DFT results

## Ca4N2HBr (space group R-3m)
r²SCAN results
unit-cell parameter a: 3.645 Å
length of lattice vector c: 38.05 Å
calculated density: 3.063 g/cm³
⟨dNN⟩: 2.545 Å

## Al (space group P6/mmm)
HSE06 results
remark: doubtful
⟨vF⟩: 16.41 10⁵ m/s

## C24H12Cl6 (space group P-1)
rVV10 results
remark: doubtful
orientationally averaged effective hole mass (harmonic average): 3.676 m0

## HfIrSi5 (space group P4/mmm)
r²SCAN results
DOS near EF (about ±0.2 eV): 0.500 states/eV per atom

## Sc3Rh2Pt (space group P4/mmm), (001)-plane biaxial strain: -3%
r²SCAN results
unit-cell parameter a: 3.132 Å
length of lattice vector c: 10.15 Å
calculated density: 8.932 g/cm³
⟨dNN⟩: 2.775 Å
minimum distance from Rh to its nearest neighbors: 2.762 Å
largest Rh–ligand distance in the first coordination shell: 2.776 Å

## Hf3S2SeTe3 (space group R3)
r²SCAN results
remark: doubtful
photon energy at which the absorption coefficient reaches 10 μm⁻¹: 1.314 eV

## B3AlNP3 (space group Amm2)
SevenNet-0 (machine-learned potential) results
θD^el: 603.7 K

## In3Ga3P2As4 (space group P3m1), (11-20)-plane biaxial strain: +1.6%
PET-OMAD-S (machine-learned potential) results
strain energy: 4.738 meV per atom
half-trace of the in-plane stress tensor (compression negative): 1.906 GPa

## ordered In0.125Ga0.875Te0.25Se0.75 (space group P3m1), at a pressure of 6 GPa
r2SCAN+D3(BJ) results
cell volume per atom: 23.3 A^3/atom

## PuGa (space group P4/mmm)
PBEsol results
remark: not the ground state
calculated E_gap: 0.00 eV

## Y3ZrIr2Rh2 (space group P4mm)
SCAN results
DOS near EF (about ±0.2 eV): 0.464 states/eV per atom

## α-germanium monoselenide, +1.5% uniaxial strain parallel to [010]
HSE06 results
calculated smallest valence-to-conduction band gap at the same k-point: 1.502 eV
experimental value: unstrained GeSe (Pnma): smallest direct gap = 1.15 eV (single crystal, room-temperature absorption)

## Al7NP6 (space group R3m)
vdW-DF2 results
calculated smallest valence-to-conduction band gap at the same k-point: 0.845 eV

## CaVO2 (space group C2/m)
PBEsol results
formation energy per atom: -2.39 eV per atom

## ordered Cd0.25Hg0.75S (space group R3m), +2.4% uniaxial strain parallel to [11-20]
SevenNet-l3i5+D3(BJ) (machine-learned potential) results
cell volume per atom: 26.0 A^3/atom

## PdCu2Li2 (space group R-3m), with the lattice vectors of PdCu2Zn2
PBEsol results
DOS near EF (about ±0.2 eV): 0.266 states/eV per atom